C3H8N4O2 (P21/c): calculated and measured properties

### Volume
| source | value | notes |
|---|---|---|
| experiment | 9.07 Å³/atom | 293 K, diffraction |
| r2SCAN+rVV10 | 8.34 Å³/atom | calculated |